Calculated properties

When gahnite (Al2O4Zn) is calculated with HSE06@PBE, the theoretical largest energy gap near the Fermi level is 5.998 eV and the theoretical energy separation between the highest filled and lowest empty states is 5.998 eV.
When a (100) film of AlGa2Ta (thickness ≈ 8 Å, Sn substituted for the outermost Al) is calculated with PBEsol, the average nearest-neighbor distance ⟨dNN⟩ is 2.700 Å, the geometric thickness (center to center of the outermost atoms) is 6.216 Å and the nearest-neighbour distance from a substitution site to the rest of the slab is 2.848 Å.
We ran LAK on Ta3NbN4O4 [P1] (remark: doubtful) and found that its electron band mass is 1.89 m0.
We ran MACE-MPA-0 (machine-learned potential) on GeNiPt [Pmmn, orthorhombic] and found that its frequency of the lowest Γ-point optical mode (negative values denote imaginary frequencies) is 58.58 cm⁻¹.
When In3P2Sb [I-4m2, tetragonal] is calculated with PET-OMat-S (machine-learned potential) (remark: doubtful: the cell and its end members may not have kept one structure), the InSb–InP mixing energy (F-43m endmembers as reference) is 39.82 meV per atom.
When a (11-20)-oriented CuPt-ordered GaInP2 surface (8.1 Å thick layer) is calculated with PBE, the E_vac − E_CBM is 3.90 eV.
We ran PBE on the neutral V_{Mo} defect in C4MoSi3 [P3m1, trigonal] (32-atom simulation cell) and found that its average outward relaxation of the first-neighbor shell around the defect is 0.134 Å and its maximum atomic displacement in the host lattice is 0.149 Å.
We ran r2SCAN on bct C [I4/mmm, tetragonal] and found that its V/N is 5.9 Å³/atom. As measured, C (Fd-3m) has a volume of 5.67 Å³/atom (diffraction).